Compound & Symmetry & System & Theory & Remark & Result & measured \\
\hline
LiB & P63/mmc & +2.25% shear strain between [0001] and [1-100] & DFT-PBEsol & - & nearest-neighbor distance averaged over all atoms 1.934 angstrom; minimum first-shell distance around Li 2.314 angstrom; largest Li–ligand distance in the first coordination shell 2.314 angstrom & - \\
Mo3ReS4Se4 & P3m1 & pressure: 1 GPa & DFT (LDA) & - & magnetic moment per atom 0.00 μB per atom & - \\
Mg2SiGeO6 & R3 & ε_biax = +1% in the (0001) plane & DFT (LDA) & - & strain energy E_s 2.672 meV/atom; average of the two in-plane principal stresses (tension taken as positive) 5.068 GPa & - \\
Nb5Te4 & I4/m & in the Nb5Se4 lattice & DFT (r2SCAN) & - & nearest-neighbor distance averaged over all atoms 2.692 angstrom; mean bond length between the Te site and its 6 nearest neighbours 2.761 angstrom & - \\
Zn2InAl3O8 & Cm & - & PBE+D3(BJ) & - & computed bandgap energy 2.10 eV & - \\
HgZnSeTe & R3m & -3% uniaxial strain parallel to [0001] & Stillinger-Weber (force field) & - & volume 27.9 Å³/atom & - \\
MnMoP2 & P-6m2 & pressure: 3 GPa & DFT (LDA) & - & mean density of states in a window of roughly ±0.4 eV centred on E_F 0.570 states/eV per atom; largest local spin magnetic moment μ_spin 1.258 μB & - \\
TaCoRe & P3m1 & - & AM05 & - & computed bandgap energy 0.00 eV & - \\
Ga2AlSb3 & Imm2 & pressure: 1.5 GPa & PBE0@PBE & - & computed bandgap energy 1.64 eV & - \\
NaCl-type SnTe & - & - & PBE0 & doubtful: the run may have ended in a false, metastable or unconverged electronic or spin state & computed bandgap energy 0.51 eV & band gap 0.18 eV (NaCl type, at L) \\
cubic ZrO2 & Fm-3m & - & LDA+SOC & - & computed lowest direct band-gap energy E_dir 3.700 eV & ZrO2 (monoclinic, P21/c): smallest direct gap 5.3 eV (electron energy loss spectroscopy) \\
rutile VO2 & P42/mnm & +2.4% biaxial strain in the (110) plane, other dimensions held & DFT-PBEsol & doubtful & strain energy E_s 21.16 meV/atom & - \\
Co2AlO4 & Fd-3m & - & DFT-PBEsol & - & magnetic moment per atom 1.00 μB per atom & - \\
sphalerite (ZnS) & - & - & DFT (r2SCAN) & - & computed bandgap energy 2.75 eV & band gap 3.68 eV (cubic, 298 K) \\
WV2ReS8 & Pmm2 & - & r²SCAN+rVV10 & - & mean density of states in a window of roughly ±0.4 eV centred on E_F 0.258 states/eV per atom & - \\
Zn2Cd2SeTe3 & R3m & ε_biax = -1.2% in the (0001) plane & Stillinger-Weber (force field) & - & volume 29.1 Å³/atom & - \\